Simulation summary

We ran PBEsol on VMoO5 (P4/n) (+1.2% shear strain between [001] and [110]) (remark: doubtful) and found that its energy relative to the unstrained structure is 0.109 meV per atom and its τ is 0.189 GPa.
When Cu7In3 (C2) (+2% uniaxial strain along [010]) is calculated with PBE, the mean density of states in a window of roughly ±0.2 eV centred on EF is 0.274 states/eV per atom and the energy relative to the unstrained structure is 1.228 meV per atom.
We ran r2SCAN on SbBN2 (R3m) (-2.4% biaxial strain in the (0001) plane) and found that its volume per atom is 10.2 Å3/atom.
We ran r2SCAN on BaSrHf2O6 (Imm2) (+1.12% shear strain between [100] and [010]) and found that its energy relative to the unstrained structure is 0.388 meV per atom and its τ is 1.044 GPa.
We ran PET-OMat-S (machine-learned potential) on W4Nb (I4/mmm, no. 139) and found that its stiffness matrix element C44 is 100.8 GPa, its Hill-averaged Poisson ratio is 0.315, its longitudinal acoustic velocity (polycrystalline average) is 5.010 km/s, its polycrystalline shear wave velocity is 2.603 km/s and its Debye temperature ΘD from the average sound velocity is 340.4 K.
We ran r2SCAN on fcc palladium and found that its K0 is 186 GPa. In the lab, it shows a bulk modulus of 176 GPa (cast).
When GeSi6C (Pm, no. 6) (+2% biaxial strain in the (010) plane) is calculated with GFN1-xTB (tight binding), the mean density of states in a window of roughly ±0.2 eV centred on EF is 0.144 states/eV per atom, the energy relative to the unstrained structure is 8.843 meV per atom and the average in-plane stress (σxx + σyy)/2 (tensile > 0) is 3.604 GPa.
We ran LDA on MgBe2P2 (P-3m1) (-0.8% uniaxial strain along [11-20]) (remark: without LO-TO splitting) and found that its highest optical phonon frequency at Γ is 537 cm^-1.
When CoCuTe4 (P21/c, no. 14) (+1.5% biaxial strain in the (001) plane) is calculated with PBEsol, the longest Cu–neighbour distance in the first coordination sphere is 2.822 angstrom and the strain along the (001) plane normal is -0.841 %.
When Zr2NbO6 (P-3m1, no. 164) (+3% biaxial strain in the (0001) plane) is calculated with PBE (remark: doubtful), the energy relative to the unstrained structure is 14.88 meV per atom.
We ran PBEsol on Cd2SbCl (R3m) and found that its heat of formation is -0.27 eV/atom.
We ran PET-OMat-S (machine-learned potential) on VMnC (I-4m2) (remark: without LO-TO splitting) and found that its highest optical phonon frequency at Γ is 755 cm^-1.
We ran PBE on AgCo2Ni (Pmm2) (on the lattice of RhCo2Ni) and found that its mean density of states in a window of roughly ±0.2 eV centred on EF is 1.118 states/eV per atom, its Fermi-surface average of vF is 2.442 10⁵ m/s, its spin polarisation in the vicinity of the Fermi level is -69.79 % and its largest atomic spin magnetic moment is 1.742 μB.
We ran r2SCAN on berlinite (aluminum phosphate) (remark: doubtful) and found that its orientationally averaged effective hole mass (harmonic average) is 3.820 m_e.
We ran PBEsol on nickel nitride (P6322, no. 182) and found that its cell parameter a is 4.549 angstrom, its length of lattice vector c is 4.242 angstrom, its density ρ is 8.303 g/cm³ and its mean nearest-neighbor separation is 1.859 angstrom. Experiment gives it a = 4.594, c = 4.325 Å (powder X-ray diffraction). Experiment gives Ni3N (hexagonal, P6322) a density of 7.66 g/cm³.
When lutetium tantalate (P2/c, no. 13) is calculated with PBE, the density ρ is 9.139 g/cm³, the mean nearest-neighbor separation is 1.982 angstrom, the cell parameter a is 5.034 angstrom, the lattice constant b is 5.772 angstrom, the length of lattice vector c is 5.262 angstrom and the conventional unit cell angle β is 93.50 deg. Experiment gives LuTaO4 (P2/c) a = 5.237, b = 5.424, c = 5.058 Å (M'-type fergusonite, P2/a, ceramic, P2/a setting, powder XRD, on the paper's own axes). Experiment gives LuTaO4 (phase not stated) a density of 9.75 g/cm³.